Calculated properties

## rocksalt calcium monotelluride, under uniaxial strain of -2% in the [001] direction
HSE06@PBE results
calculated VBM–CBM gap: 2.3 eV
measured: unstrained CaTe (Fm-3m): optical gap = 4.1 eV

## In2NP (P-4m2, tetragonal)
PBE+D3(BJ) results
mean atomic volume: 20 Å3/atom

## BaCaMg4P4 (P2/m, monoclinic)
r2SCAN meta-GGA results
mean atomic volume: 23 Å3/atom

## L10 iron platinum, (001) biaxial strain, ε = +1.5%
GGA-PBEsol results
wavenumber of the lowest-lying optical phonon at the Brillouin zone centre (negative if imaginary): 167.2 cm-1

## Cd4Hg2S3Se3 (P3m1, trigonal)
PET-OMat-S (machine-learned potential) results
wavenumber of the lowest-lying optical phonon at the Brillouin zone centre (negative if imaginary): 18.53 cm-1

## S4Se2Zr3 (P-1, triclinic), (001) biaxial strain, ε = +1%
GW (G0W0 from PBE) results
calculated minimum vertical band gap: 1.991 eV

## Co6Ge6Ta (P6/mmm, hexagonal), under uniaxial strain of +1% in the [1-100] direction
GGA-PBE results
mean atomic volume: 13 Å3/atom

## O3PbRb2 (Cmcm, orthorhombic)
MACE-MPA-0 (machine-learned potential) results
mean atomic volume: 21 Å3/atom
measured: O3PbRb2 (Cmc21): volume = 20.34 Å³/atom (diffraction)